DFT results

According to B1WC, Sr2CN2F2 [P-3m1] has a theoretical band gap of 5.11 eV. At the r2SCAN+rVV10 level, Be3HgS2Te2 [R3m, rhombohedral] shows a theoretical band gap of 0.00 eV. At the HISS level, Co2Sn3 [P-3m1] shows a theoretical band gap of 0.00 eV. At the RS-DDH level, scheelite-type MoCaO4 shows a theoretical band gap of 5.61 eV. In experiments on MoCaO4 (I41/a), the band gap is 3.87 eV (powder, optical band gap).